crystal, symmetry, case, experiment, theory, remark, result
hexagonal ZrIrSn, #190, -, "a = 7.321, c = 7.322 Å (single crystal, single-crystal X-ray diffraction)", HSE06+D3, -, unit-cell edge length a 7.245 Å; lattice parameter c 7.213 Å
YbIn3, Pm-3m, -, -, r²SCAN, -, E_coh 2.80 eV/atom
cubic PbF2, -, -, volume 17.46 Å³/atom (diffraction), GGA-PBEsol, -, cell volume per atom 17 Å³/atom
huntite-type GdFe3(BO3)4, -, -, -, r2SCANh, -, Gd spin moment 6.92 Bohr magnetons; Fe spin moment 4.04 Bohr magnetons
full-Heusler Ni2TiSn, -, -, "a = 6.095 Å (full-Heusler cubic, powder)", r2SCAN+D3, -, unit-cell edge length a 6.033 Å
α-CsCl, -, on the r2SCAN+rVV10 structure, electronic permittivity 2.62, "r2SCAN with spin-orbit coupling, by independent particles and with the shift to HSE06's gap", -, high-frequency dielectric constant ε∞ 2.83
α-quartz GeO2, P3121, -, formation enthalpy -131.7 kcal/mol (quartz type), HSE06+D3, -, ΔEf -1.7 eV/atom
rock-salt RbF, -, -, "formation enthalpy -549.1 kJ/mol, or -2.846 eV/atom (rock-salt, 298 K)", rVV10, -, ΔEf -2.8 eV/atom
wakefieldite (CeVO4), -, -, -, GGA-PBE, -, Ce spin moment 0.74 Bohr magnetons
α-BeH2, Ibam, -, -, revTPSS, -, elastic stiffness coefficient c33 94.3 GPa; elastic stiffness coefficient c44 35.1 GPa; elastic stiffness coefficient c66 25.6 GPa
Y3Fe5O12, Ia-3d, -, volume 11.79 Å³/atom (diffraction), revPBE+D3, -, cell volume per atom 12 Å³/atom
wulfenite (PbMoO4), #88, on the r2SCAN structure, -, PBE0, -, calculated bandgap energy 4.5 eV
paraelectric CsH2PO4, -, -, -, r2SCAN0, -, elastic stiffness coefficient c33 37.2 GPa; elastic stiffness coefficient c44 11.0 GPa; elastic stiffness coefficient c66 8.8 GPa
D-type Er2S3, -, on the r2SCAN structure, "band gap 2.58 eV (monoclinic, single crystal)", an optimally tuned hybrid, 4f levels left out, calculated bandgap energy 2.9 eV
KLuW2O8, C2/c, -, -, revPBE, without LO-TO splitting, highest optical phonon frequency at Γ 902 cm-1
distorted-rutile NbO2, #88, on the r2SCAN+D4 structure, -, r²SCAN, "of the electrons alone, at long wavelengths", refractive index (RI) 3.13; birefringence δ 0.0423
chalcopyrite MgSiP2, I-42d, on the r2SCAN structure, "band gap 2.34 eV (chalcopyrite, UV-vis-NIR transmittance)", G0W0@r2SCAN, -, calculated bandgap energy 2.3 eV
monoclinic KInSe2, #15, -, -, DFT-LDA, -, unit-cell edge length a 11.253 Å; lattice constant b 11.254 Å; lattice parameter c 15.286 Å; unit-cell angle β 100.26 deg
MnNb2O6, Pbcn, -, "a = 14.424, b = 5.761, c = 5.084 Å (diffraction, on the paper's own axes)", HSE, -, unit-cell edge length a 14.447 Å; lattice constant b 5.785 Å; lattice parameter c 5.066 Å
cubic GaV4S8, -, -, "band gap 0.26 eV (cubic lacunar spinel, single crystal, 300 K, infrared reflectivity)", r2SCAN0, -, calculated Eg (direct) 2.58 eV
sphalerite (ZnS), -, -, volume 19.09 Å³/atom (diffraction), r2SCAN-L, -, cell volume per atom 20 Å³/atom
rock-salt CaO, Fm-3m, on the r2SCAN structure, "refractive index 1.837 (lime, cubic, at 589 nm)", "r2SCAN with independent particles and r2SCAN's gap, at long wavelengths", -, refractive index (RI) 1.89; birefringence δ 0.000
layered perovskite Sr2TiO4, -, on the r2SCAN structure, "band gap 3.52 eV (powder, 295 K, diffuse reflectance)", HSE06 with spin-orbit coupling, -, calculated bandgap energy 3.5 eV
tetragonal V5Si3, -, -, "a = 9.41, c = 4.747 Å (W5Si3 type)", r2SCAN-L, -, unit-cell edge length a 9.357 Å; lattice parameter c 4.706 Å
Mn3Al2Si3O12 garnet, -, -, bulk modulus 177.6 GPa (isothermal), rev-vdW-DF2, -, bulk modulus B 166 GPa
Al2W3O12, Pbcn, -, -, vdW-DF3-opt2, without LO-TO splitting, highest optical phonon frequency at Γ 1034 cm-1
rock-salt LiBr, Fm-3m, on the r2SCAN structure, band gap 7.9 eV, evGW0, -, calculated bandgap energy 8.0 eV
rock-salt SrO, -, -, "smallest direct gap 5.79 eV (NaCl structure, 2 K, at X)", vdW-DF-cx, -, calculated Eg (direct) 3.36 eV
TlAsSe2, P21/c, -, -, r²SCAN, -, unit-cell edge length a 6.365 Å; lattice constant b 24.218 Å; lattice parameter c 12.733 Å; unit-cell angle β 108.78 deg
tetragonal FeTe, #129, -, -, "r2SCAN, corrected for spin-orbit coupling", -, ΔEf -0.1 eV/atom
B2 RhGa, #221, -, a = 3.01 Å (CsCl type), OFR2, -, unit-cell edge length a 2.996 Å
galena (PbS), Fm-3m, -, refractive index 4.19 (at 6000 nm), RPBE, "of the electrons alone, at long wavelengths", refractive index (RI) 3.76; birefringence δ 0.000